DFT results

## RhNiSi4 in #123
SG4 results
volume: 14 Å³ per atom

## Zn2AuTi in #123
r2SCAN+SOC results
volume: 15 Å³ per atom

## LiZn3 in P63/mmc
PET-MAD-S 1.6 (machine-learned potential) results
volume: 14 Å³ per atom

## beta1-Cu3Al in Fm-3m, +2% biaxial strain in the (111) plane
r2SCAN meta-GGA results
volume: 12 Å³ per atom

## Zn3HgSTe3 in #156, (10-10)-plane biaxial strain: +1.6%
PBEsol+U results
volume: 27 Å³ per atom

## sphalerite-type CdSe
optB86b-vdW results
volume: 29 Å³ per atom
experiment: CdSe (P63mc): volume 28.05 Å³/atom (diffraction)

## Si5CGe4 in #119, 3 GPa
HSE12s results
volume: 18 Å³ per atom

## CuPdScGe2 in #119, (001)-plane biaxial strain: -3.6%
DFT (PBEsol) results
volume: 16 Å³ per atom

## ZnSnS2 in #186
SCAN+rVV10 results
volume: 23 Å³ per atom

## Sn3PbSe2S2 in #65
WC results
volume: 26 Å³ per atom

## BaNiZnF6 in P312
DFT (PBEsol) results
volume: 15 Å³ per atom

## KNaAg2Se2 in P-3m1
DFT (PBEsol) results
volume: 24 Å³ per atom

## CaBaF2 in #166, +0.8% uniaxial strain parallel to [11-20]
SevenNet-l3i5+D3(BJ) (machine-learned potential) results
volume: 25 Å³ per atom

## SnInNi3Se2 in #166
HSE06 hybrid DFT results
volume: 17 Å³ per atom

## SnAgLi2 in #225
PET-MAD-S 1.6 (machine-learned potential) results
volume: 17 Å³ per atom
experiment: volume 17.68 Å³/atom (diffraction)

## KPS in #11
SCAN results
volume: 27 Å³ per atom